Computed values

| Compound | Space group | Case | experimental value | Method | Remark | Result |
|---|---|---|---|---|---|---|
| monoclinic Al7InN8 | Pm, #6 | oxygen substituting for nitrogen (ON) (site 2 of 8), 1 in 16 | - | HSE | - | calculated largest energy gap near the Fermi level 3.144 eV; calculated HOMO-LUMO energy gap ΔEHL 0.000 eV |
| Ag2CdP2S6 | - | neutral P-on-Ag antisite in a sheet, 33-atom cell | - | r2SCAN+D4 | - | calculated largest energy gap near the Fermi level 1.332 eV; calculated HOMO-LUMO energy gap ΔEHL 1.332 eV |
| SnTaNbO6 | Cm | neutral O vacancy (site 6 of 6), 27-atom cell | - | HSE | - | calculated largest energy gap near the Fermi level 1.725 eV; calculated HOMO-LUMO energy gap ΔEHL 1.725 eV |
| monoclinic ClO4Sb3 | P2/c, #13 | - | - | DD-RSH-CAM | - | calculated largest energy gap near the Fermi level 4.662 eV; calculated HOMO-LUMO energy gap ΔEHL 4.662 eV |
| Mg2SeTe | Cm | - | - | r²SCAN | - | calculated largest energy gap near the Fermi level 2.750 eV; calculated HOMO-LUMO energy gap ΔEHL 2.750 eV |
| beta-GaS | P63/mmc | - | band gap = 2.53 eV (beta polytype, hexagonal, 300 K, photomodulated reflectance) | PBEsol0 | - | calculated largest energy gap near the Fermi level 2.996 eV; calculated HOMO-LUMO energy gap ΔEHL 2.996 eV |
| rhombohedral AlN7Sc4Y2 | R-3m, #166 | neutral lithium at an interstitial site (Li_i), 42-atom cell | - | HSE | - | calculated largest energy gap near the Fermi level 1.030 eV; calculated HOMO-LUMO energy gap ΔEHL 0.000 eV |
| RhF3 | Fd-3m | - | - | PBE0-1/3 | - | calculated largest energy gap near the Fermi level 5.087 eV; calculated HOMO-LUMO energy gap ΔEHL 5.087 eV |
| kawazulite (Bi2SeTe2) | - | - | band gap = 0.3 eV (kawazulite, rhombohedral tetradymite-type, single crystal, 295 K, infrared reflectance with Kramers-Kronig analysis) | mBEEF | - | calculated largest energy gap near the Fermi level 0.512 eV; calculated HOMO-LUMO energy gap ΔEHL 0.512 eV |
| orthorhombic barium trisulfide | P2_12_12, #18 | lanthanum substituting for barium (LaBa) (10-fold site), 1 in 8 | BaS3 (P-421m): band gap = 2.6 eV (film, 295 K, optical transmission) | HSE | doubtful | calculated largest energy gap near the Fermi level 1.258 eV; net magnetic moment of the simulation cell (spin only) 1 Bohr magnetons |
| hexagonal titanium orthosilicate | P6_3mc, #186 | - | - | r²SCAN | - | calculated largest energy gap near the Fermi level 4.554 eV; calculated HOMO-LUMO energy gap ΔEHL 4.554 eV |
| orthorhombic Al2Ga2MgO8Zn | Imm2, #44 | neutral oxygen vacancy (VO) (next to 2 Al, 1 Ga and 1 Mg), 28-atom cell | - | WC | - | calculated largest energy gap near the Fermi level 2.211 eV; calculated HOMO-LUMO energy gap ΔEHL 2.211 eV |